Computed values

monoclinic Zn5S3Te2 (space group C2, No. 5), +2% uniaxial strain along [010]; GGA-PBEsol; V/N 22 Å^3/atom
orthorhombic GdOI (space group Fddd, No. 70); PBE+U; V/N 24 Å^3/atom
hexagonal iron monoantimonide (FeSb) (space group P63/mmc, No. 194); DFT-LDA (remark: doubtful); V/N 16 Å^3/atom
tetragonal BaFeCoAs2 (space group I-4m2, No. 119), +1% biaxial strain in the (001) plane; GGA-PBE; V/N 20 Å^3/atom
As2Se3 (space group C2/m); PBE+D4; V/N 23 Å^3/atom; vs experimental value: volume 23.13 Å³/atom (diffraction)
rhombohedral AgCuNiSn (space group R3m, No. 160), at 10 GPa; r²SCAN; V/N 14 Å^3/atom
tetragonal Al3P2As (space group I-4m2, No. 119); vdW-DF2; V/N 23 Å^3/atom
vacancy-ordered double perovskite Cs2TeCl6 (space group Fm-3m), -1% uniaxial strain along [110]; DFT-LDA; V/N 29 Å^3/atom; vs experimental value: unstrained Cs2TeCl6 (Fm-3m): volume 31.69 Å³/atom (diffraction)
hcp platinum; AM05; V/N 15 Å^3/atom; vs experimental value: Pt (Fm-3m): volume 15.08 Å³/atom (diffraction)
fluorite-type nickel disilicide, +1.5% uniaxial strain along [001]; GFN1-xTB (tight binding); V/N 15 Å^3/atom; vs experimental value: unstrained NiSi2 (Fm-3m): volume 13.17 Å³/atom (diffraction)
monoclinic Ag3Zn3Sn2 (space group Pm, No. 6), -0.5% biaxial strain in the (010) plane; GGA-PBEsol; V/N 18 Å^3/atom
MoReSe4 (space group P-6m2), at 3 GPa; PBE+D3(BJ); V/N 18 Å^3/atom
beta-TaRu; PET-OMat-S (machine-learned potential); V/N 16 Å^3/atom; vs experimental value: volume 16.19 Å³/atom (diffraction)
VNb5C6 (space group R32), at 3 GPa; GGA-PBE; V/N 11 Å^3/atom
CuAu-ordered Ga2AsSb (space group P-4m2, No. 115); MACE-MPA-0 (machine-learned potential); V/N 27 Å^3/atom
monoclinic BaNCSCl (space group P21/m, No. 11), -1.5% uniaxial strain along [010]; GGA-PBE; V/N 24 Å^3/atom; vs experimental value: unstrained BaNCSCl (P21/m): volume 23.32 Å³/atom (diffraction)